Formula & Symmetry & Theory & Remark & Result & measured \\
\hline
MgCd$_2$Zn$_3$O$_6$ & C2, no. 5 & PBE+D3(BJ) & - & hole mass (harmonic mean over directions) 0.450 m_e; shear modulus (Hill average) 27.37 GPa; Young's modulus (Hill average) 76.24 GPa; highest zone-centre vibration of the computed cell 538.5 cm⁻¹; Poisson's ratio (Hill average) 0.393; longitudinal speed of sound in a polycrystal 5.281 km/s & - \\
trirutile Fe$_2$TeO$_6$ & - & DFT-PBE & not the ground state & density of states within about 0.4 eV of the Fermi level 0.484 states/eV per atom; spin polarisation near the Fermi level -41.55 %; largest spin moment on one atom 2.432 μB & ordered moment 4.35 μB (for Fe, 3 K, neutron powder diffraction) \\